Calculated properties

Crystal  Space group  Theory  Atomic volume [Å³/atom]  measured
GdHfN2  R-3m  r2SCAN meta-GGA  13.2  -
Cu8C  Fm-3m  r2SCAN meta-GGA  11.2  -
Sr24Hf5SbO36  P-3  r2SCAN0  15.5  -
NaRuOBr4  C2/m  r2SCAN+rVV10  23.5  -
Ce2Co3Ru  R-3m  r2SCAN meta-GGA  16.1  -
Cu2AlSe3  Cc  r2SCAN meta-GGA  21.2  -
Li4Ni3MnFe2W2O16  Cm  r2SCAN+U  10.2  -
SbOF  Pbca  HSE06+D3  16.1  SbOF (Pnma): volume = 16.62 Å³/atom (diffraction)
Fe2Co13  C2/m  r2SCAN meta-GGA  11.1  -
WN2  P6422  HSE06 hybrid DFT  20.6  WN2 (R-3m): volume = 13.18 Å³/atom (diffraction)
HfTi7Sn16O32  I222  r2SCAN meta-GGA  15.6  -
Bi5Os2O12  C2/m  r2SCAN+rVV10  14.4  -
V12O29  C2/m  r2SCAN meta-GGA  12.1  -
Rh7Bi4S4  C2/m  r2SCAN+rVV10  19.0  -
Sc2SiTe  R-3m  DFT (PBEsol)  22.1  -
Li24RuNb7O28  P1  r2SCAN meta-GGA  9.7  -
CaPb16Zn3Ti4Nb8O48  Cm  r2SCAN meta-GGA  13.9  -
Ba6SrHf(BO3)6  R-3  r2SCAN meta-GGA  14.6  -
BaSrTi2O6  I4mm  HSE06 hybrid DFT  12.4  -
Ni4FeS4  P4mm  r2SCAN meta-GGA  15.3  -
CaV4O6  Cmcm  r2SCAN meta-GGA  10.3  -
cubic SnTe  -  r2SCAN meta-GGA  32.4  volume = 31.45 Å³/atom (diffraction)
ScInSe2  R-3m  r2SCAN+rVV10  25.0  -
Bi2Ge2Se5  P-3m1  r2SCAN+rVV10  25.9  -